Computed values

crystal & symmetry & system & method & remark & result & experiment \\
\hline
monoclinic InBe2F7 & P21 & - & r2SCAN+rVV10 & - & electron DOS mass 0.78 m0; m*_e along the lightest axis 0.73 m0; largest principal value of the conduction-band effective mass tensor 0.89 m0; energy separation to the next conduction band at the CBM 1.43 eV; hole density-of-states effective mass 22.38 m0; m_h* along the lightest direction 18.14 m0 & - \\
double perovskite Ba2YSbO6 & Fm-3m & ion: Cu, by: interstitial, directions: 1 & r2SCAN (on a learned potential's structures, which DFT didn't relax again where its forces were small, with any size correction from that potential's own relaxations) & - & migration energy of interstitial copper 1.34 eV & - \\
GaAs, doped with 10^18.85 cm⁻³ Be, grown at 480 °C with anion share 0.8 & - & - & VASP (PBEsol) & - & log10 hole carrier concentration (cm-3) 18.85; log₁₀(compensating charge density/cm⁻³) 12.62; solid solubility as log10(atoms/cm³) 20.40; chemical-potential supersaturation -0.544 eV & - \\
monoclinic RhPtF5 & P2/c & - & r2SCAN & - & net magnetization 0.00 μB/atom & - \\
Ir6Sn5B2 & P-62m & - & LDA & - & atomic volume 16.0 Å³ per atom & volume = 16.18 Å³/atom (diffraction) \\
(001) tetragonal Mn2GdGe2 surface & I4/mmm & - & RPBE & - & DFT-RPBE energy of side-by-side CH4 dissociation products 0.37 eV & - \\
ZnAl2Se4 & I-4 & - & r2SCAN & - & mass per unit volume 4.27 g/cm3; formation energy ΔE_cp relative to the most competing phases -30 meV/atom; atomization energy per atom 3.67 eV per atom & density = 4.37 g/cm³ (chalcopyrite type) \\
tetragonal HgMo2Ta7 & P4/nmm & - & r2SCAN+rVV10 & - & formation energy -0.03 eV per atom & - \\
hexagonal dicalcium silicide & P63/mmc & - & r2SCAN & - & net magnetization 0.00 μB/atom & - \\
monoclinic Ir4Pa2SrBa & P21/m & - & r2SCAN & - & atomic volume 24.7 Å³ per atom & - \\
orthorhombic calcium silicon nitride & P212121 & - & PBEsol ΔSCF, scaled to measurement & - & estimated position of the lowest-energy 4f–5d absorption of trivalent cerium 2.52 eV & - \\
(10-12) hexagonal AlNi2Mg3La3 surface & P-62m & non-spin-polarized & r2SCAN & - & work function Φ 3.15 eV & - \\
CsGeF3 & R3m & - & HSE06 & - & calculated bandgap 4.90 eV & - \\
monoclinic molybdenum diphosphide & C2/m & - & r2SCAN & - & atomic volume 14.7 Å³ per atom & - \\
hexagonal actinium chloride & P63/m & - & r2SCAN & - & formation energy -2.89 eV per atom & - \\
delafossite copper tantalum nitride & R-3m & - & r2SCAN & - & mass per unit volume 9.15 g/cm3; formation energy ΔE_cp relative to the most competing phases 149 meV/atom; atomization energy per atom 6.06 eV per atom & - \\
Ga knocked out of GaN at −2% strain & - & - & VASP (LDA) & - & minimum electron energy for atomic displacement 493 keV; vacancy–interstitial pair formation energy 11.1 eV; activation energy for return 1.03 eV; relaxation volume of the defect pair 14.1 Å3 & - \\
cubic PdAsSe & P213 & - & r2SCAN & - & net magnetization 0.00 μB/atom & - \\
monoclinic CuLu8Na7S16 & Cm & - & r2SCAN & - & net magnetization 0.00 μB/atom & - \\
Gd2MgNi2 & P4/mbm & - & r2SCAN & - & mass per unit volume 7.40 g/cm3; DOS at the Fermi level 0.72 per eV per atom & - \\
Cs2ZrI6 & Fm-3m & - & r2SCAN+rVV10 & - & atomic volume 43.4 Å³ per atom & - \\
(100) cubic Sc2CdS4 surface & Fd-3m & alternative termination & r2SCAN+rVV10 & may be polar & surface energy γ 0.93 J/m2 & - \\
ThCO & C2/m & - & r2SCAN+D4 & - & atomic volume 15.3 Å³ per atom & - \\
monoclinic Bi8Sm3LaO18 & P2 & - & r2SCAN & - & mass per unit volume 8.02 g/cm3; formation energy ΔE_cp relative to the most competing phases 28 meV/atom & - \\